Q: What does r2SCAN+U give for Cu8Cr4Ge3O16 (P2/m)?
A: The stabilisation energy of spiral magnetic order with respect to the lowest-energy collinear order is 0.0 meV per magnetic atom, the turn angle per unit length of the magnetic spiral is 0 ° per nm, the angle away from parallel or antiparallel alignment for the spiral's nearest rotating spins is 0.00 ° and the share of the cost of twisting the spins removed by exchange frustration is 70 %.

Q: What does r2SCAN+DMFT at 600 K with a fixed double counting give for ReMnC (P6_3mc) (double counting: fixed, bands: r2scan, kelvin: 600)?
A: The spectral weight on magnetic ions normalised to the total at the poorer edge of the DMFT energy gap, assigned 0 if there is no gap or a broad band sets it is 0.00 %.

Task: estimate the a test of r2SCAN+U+rVV10's magnetic order (no splitting calculated) result for MoOBr2 (P4_2/mcm).
Answer: HSE06 mean altermagnetic band splitting 0.000 eV

Task: estimate the r²SCAN result for Mg2CoIr5B2 (P4/mbm).
Answer: formation energy from the elements -0.44 eV/atom

Q: What does diffusion Monte Carlo on cohesion (with LDA's fixed nodes) give for α-TeO2 (P41212)?
A: The atomisation energy per atom calculated with diffusion QMC is 3.52 eV/atom.
Experimentally, it has a cohesive energy of 241.8 kcal/mol.

Task: estimate the r2SCAN+U result for NaV4O8 (C2/m) (element: Na).
Answer: mean Na extraction potential from full to zero Na content 2.59 V

Task: estimate the r2SCAN+U result for Cs2NiFeO4 (P-1).
Answer: calculated min. direct gap 2.00 eV

Task: estimate the r²SCAN result for Mg3(PO4)2 (Cmce).
Answer: formation energy from the elements -2.80 eV/atom
In the lab, Mg3(PO4)2 (P21/c) shows a formation enthalpy of -3780 kJ/mol (powder, 298 K, tabulated thermochemical value).

Task: estimate the r²SCAN result for Rb4Ti2NH2OF15 (P1).
Answer: bulk modulus B_0 21 GPa

Q: What does r²SCAN give for Cr2N (Pnnm)?
A: The mean atomic volume is 10.5 Å³/atom.
As measured, Cr2N (P-31m) has a volume of 9.97 Å³/atom (diffraction).

Task: estimate the r²SCAN result for CoGaGe2 (P-3m1).
Answer: net spin moment 0.00 μ_B/atom

Q: What does diffusion Monte Carlo on cohesion (with LDA's fixed nodes) give for Sc3AlO6 (R-3)?
A: The atomisation energy per atom calculated with diffusion QMC is 6.91 eV/atom.

Q: What does r2SCAN+rVV10 give for PdAuIn2 (Fm-3m)?
A: The formation energy from the elements is -0.33 eV/atom.

Q: What does r2SCAN+rVV10 give for Bi2MnSnS6 (Pnnm)?
A: The net spin moment is 0.00 μ_B/atom.

Q: What does r²SCAN give for Ir2Au3 (P4/nmm)?
A: The mean atomic volume is 16.1 Å³/atom.

Task: estimate the r²SCAN result for MnAlGe2 (Cmcm).
Answer: maximum atomic magnetic moment μ_max 2.19 μB, μ_0M 0.00 T, modulus of the electron spin polarization P(E_F) 0.00 % and energy change from FM to the most stable non-FM ordering -62 meV per magnetic atom

Q: What does r²SCAN give for Ca4MgCdNiS7 (R3m)?
A: The formation energy from the elements is -1.75 eV/atom.

Task: estimate the r²SCAN result for the (01-15) surface of AgNiO3 (R-3).
Answer: surface energy 0.88 J/m²

Task: estimate the r²SCAN result for a Fe4Ru3Pd(20-21) slab (P-6m2).
Answer: surface energy 2.34 J/m²

Task: estimate the the RPA on the bulk modulus (on r2SCAN's orbitals) result for Ba5YO6 (C2/m).
Answer: RPA bulk modulus 84 GPa

Q: What does r2SCAN+U give for Mn2MoF7 (P2_1)?
A: The mean atomic volume is 14.1 Å³/atom.

Task: estimate the r2SCANh result for La5Ti4RuO18 (R3).
Answer: calculated band-gap energy 2.06 eV

Q: What does r2SCAN+rVV10 give for an InGaGe2Te(1 1 0) slab (C222_1)?
A: The surface energy is 0.74 J/m².

Task: estimate the r2SCAN+U result for Fe2NF3 (P2_1/c).
Answer: formation energy from the elements -1.60 eV/atom